First-principles data

LaFe₄Al₈ (space group P1) | DFT-r2SCAN | D_calc 4.80 g/cm³ | ΔE vs. competing phases 29 meV per atom
Sc₂Co₂NiCuIn₂ (space group P-4m2) | DFT-r2SCAN | D_calc 7.50 g/cm³ | ΔE vs. competing phases 48 meV per atom | cohesive energy (E_coh) 4.18 eV atom⁻¹ | N(E_F) 0.40 per eV per atom
ScBe₄C₂N (space group R3m) | diffusion Monte Carlo on cohesion (with LDA's fixed nodes) | DMC atomization energy per atom 5.35 eV atom⁻¹
ZnGa2S4 (space group P-42m), (001) surface | DFT-PBEsol | surface energy γ 0.59 J m⁻²
Ca₆CoPd₈Si₃ (space group C2/m), (100) face, no spin | DFT-PBEsol | surface energy γ 1.17 J m⁻²
vanadyl arsenate (VO(AsO₄)) (space group Cc) | DFT-r2SCAN | volume 14.6 A^3/atom; vs experimental value: VO(AsO4) (P21/c): volume = 11.92 Å³/atom (298 K, diffraction)
silicon monoselenide (SiSe) (space group C2) | r2SCAN+rVV10 | D_calc 3.75 g/cm³ | ΔE vs. competing phases 36 meV per atom | cohesive energy (E_coh) 4.10 eV atom⁻¹
RuNF₂ (space group C2/c) | r2SCAN+rVV10 | D_calc 5.29 g/cm³ | ΔE vs. competing phases 49 meV per atom | cohesive energy (E_coh) 4.52 eV atom⁻¹
Hf₆N₅ (space group P6₃/mcm) | DFT-r2SCAN | heat of formation -1.53 eV atom⁻¹
GaPO4 (space group P-43m) | DFT-r2SCAN | volume 9.8 A^3/atom; vs experimental value: GaPO4 (P3121): volume = 12.74 Å³/atom (293 K, diffraction)
TbFe₄Si₂ (space group Pnnm) | DFT-r2SCAN | heat of formation -0.39 eV atom⁻¹
Ga2IrO6 (space group P42/mnm) | DFT-r2SCAN | K_0 229 GPa
xenon dibromide (XeBr₂) (space group Pmma) | r2SCAN+rVV10 | heat of formation -0.06 eV atom⁻¹
RbYO₂ (space group R-3m) | DFT-r2SCAN | G-modulus 52 GPa | Young's modulus (Y) 130 GPa
sodium tetratungstate (Na₂W₄O₁₃) (space group P-1) | DFT-r2SCAN | D_calc 6.49 g/cm³ | ΔE vs. competing phases 76 meV per atom
CrPoI (space group F-43m) | r2SCAN with spin-orbit coupling in second variation | μ_orb of the most magnetic atom (r2SCAN) 0.064 μB
Si₂O₃F₂ (space group R-3m) | DFT-HSE06 | calculated E_g^dir 7.75 eV
TeS₇ (space group P2₁/c) | r2SCAN+rVV10 | D_calc 2.72 g/cm³ | ΔE vs. competing phases 26 meV per atom | cohesive energy (E_coh) 2.98 eV atom⁻¹
Co6Si2B (space group P-62m), (11-21) surface | DFT-r2SCAN | surface energy γ 2.25 J m⁻²
Ca2LaYMg2Ta2O12 (space group P1) | evGW0 from r2SCAN | evGW0 direct band gap 7.22 eV
Ba4CuAlSb4 (space group I222) | HSE06 with spin-orbit coupling | minimum direct gap minus fundamental gap from HSE06 with spin-orbit coupling 0.19 eV | E_g(HSE06) − E_g(HSE06+SOC) 0.20 eV
LaGaTe₃ (space group Pnma) | r2SCAN+rVV10 | magnetic moment per atom 0.00 Bohr magnetons per atom
Ca2SiO4 (space group P4/mmm), (101) surface | DFT-r2SCAN | surface energy γ 1.29 J m⁻²
ZnGeC (space group P1) | DFT-r2SCAN | heat of formation 0.06 eV atom⁻¹